[DFT-HSE06] In₂N₄ZnZr (Pm): conduction-band effective mass = 0.23 m_0
[vdW-DF-cx] NiAs-type NbS: cell volume per atom = 15.3 Å³ per atom; vs lab value: volume = 15.42 Å³/atom (diffraction)
[TM] Al₆As₅P (P4̄m2): formation enthalpy = -0.42 eV/atom
[DFT (LDA)] Al₃Mo₄Ti (I4/mmm), with the lattice vectors of TiCu₄Al₃: theoretical band gap = 0.00 eV
[PET-OMAD-S (machine-learned potential)] Hg5STe4 (Imm2) (remark: without LO-TO splitting): highest optical phonon frequency at Γ = 238 cm^-1
[DFT-HSE06] Cd₃S₄SeZn₂ (R3m), -1.5% [112̄0] uniaxial strain: theoretical Eg^dir = 1.666 eV, strain energy per atom = 1.033 meV atom⁻¹, longitudinal stress in uniaxial tension (+) or compression (−) = -0.930 GPa
[DFT-r2SCAN] Ag₂BaTe₂ (I4/mmm): minimum optical phonon frequency ω_min at the Γ point (imaginary modes negative) = 48.06 cm^-1
[DFT-r2SCAN] InLuSe₂ (R3̄m) (remark: without LO-TO splitting): highest optical phonon frequency at Γ = 165 cm^-1